DFT results

trigonal Mo2VCsO8 (P-3m1) was studied in DFT-r2SCAN (remark: the magnetic order is undecided), where its magnetic moment equals 0.17 μB per atom.
Within DFT-PBE, orthorhombic Fe2Ta3Si3 (Cmcm) is found to have a calculated density of 11.00 g/cm^3, an energy above the convex hull of competing phases of 21 meV/atom, a cohesive energy per atom of 6.57 eV per atom and an electronic density of states at the Fermi level N(E_F) of 0.65 per eV per atom.
NaAlSe2 (I4/mcm) was studied in r2SCAN+rVV10, where its magnetic moment equals 0.00 μB per atom.
Within DFT-r2SCAN, tetragonal Ir2CrSr3O9 (P4/mmm) (remark: the magnetic order is undecided) is found to have a magnetic moment of 0.00 μB per atom.
tetragonal ordered LiIn0.5Ga0.5Sn (P-4m2) was studied in DFT-HSE06, where its theoretical VBM–CBM gap equals 0.00 eV.
CNI (R3m) was studied in r2SCAN+D4, where its mean atomic volume equals 25.9 Å³ per atom.
Within r2SCAN+U, trigonal CoZn4O5 (P3m1) is found to have a transport spin polarization for the optimal current direction of 0.0 %, a largest altermagnetic splitting between spin-up and spin-down bands of 0.00 eV and an average altermagnetic spin splitting of 0.000 eV.
tetragonal BeMo2O16P4 (P-421c) was studied in r2SCAN+U, where its calculated density equals 2.52 g/cm^3 and its energy above the convex hull of competing phases equals 47 meV/atom.
Within DFT-r2SCAN, trigonal NbLiSe2 (P31m) is found to have a calculated density of 5.63 g/cm^3 and a cohesive energy per atom of 4.46 eV per atom.
rhombohedral CeBaN2 (R-3m) was studied in DFT-PBE, where its calculated density equals 6.70 g/cm^3 and its cohesive energy per atom equals 5.22 eV per atom.
triclinic Pd3As5Br21 (P-1) was studied in r2SCAN+rVV10, where its magnetic moment equals 0.00 μB per atom.
orthorhombic Ni2SeI (Pmmn) was studied in r2SCAN+rVV10, where its mean atomic volume equals 21.0 Å³ per atom.
Within DFT-r2SCAN, YPtGe (Imm2) (species: Ge) is found to have an energy liberated on absorbing solid Ge of 0.04 eV per Ge atom and a first-step mass gain due to Ge uptake of 20.4 %.
trigonal MgB2F8 (P-3m1) was studied in r2SCAN+rVV10, where its theoretical minimum direct band gap equals 9.18 eV.
Within DFT-r2SCAN, tetragonal Mg2BaAs2 (I4/mmm) is found to have a mean atomic volume of 25.9 Å³ per atom.
Within DFT-r2SCAN, tetragonal TlOsY2 (P4/mmm) is found to have a magnetic moment of 0.00 μB per atom.
orthorhombic ordered Sr0.5Ca0.5NbO3 (Pmm2) was studied in DFT-r2SCAN, where its calculated density equals 4.78 g/cm^3 and its cohesive energy per atom equals 6.24 eV per atom.
Within r2SCAN+rVV10, orthorhombic ThPO4Cl (Pbcm) is found to have an enthalpy of formation of -3.07 eV per atom.
rhombohedral ZrLi2TeO6 (R3) was studied in r2SCAN+rVV10, where its mean atomic volume equals 10.6 Å³ per atom. When it is measured, the volume is 10.69 Å³/atom (diffraction).
Within TASK, rhombohedral Sr2CmTaO6 (R3) is found to have a theoretical VBM–CBM gap of 4.00 eV.
Within r2SCAN+rVV10, monoclinic LaNa3Sb2 (P21/m) is found to have an energy above the convex hull of competing phases of 47 meV/atom.
Within r2SCAN+rVV10, trigonal Al2TlAsO6 (P-3) is found to have an enthalpy of formation of -2.22 eV per atom.
rhombohedral YScO6H6 (R-3) was studied in r2SCAN+rVV10, where its mean atomic volume equals 9.3 Å³ per atom.
Cs2TlSn2 (C2/c) was studied in DFT-PBE, where its calculated density equals 4.51 g/cm^3, its energy above the convex hull of competing phases equals 21 meV/atom and its cohesive energy per atom equals 2.20 eV per atom.